Compound	Theory	Atomic volume [Å^3/atom]	experiment
L12-ordered Fe$_{3}$Pd	PBE	13.1	volume = 13.91 Å³/atom (diffraction)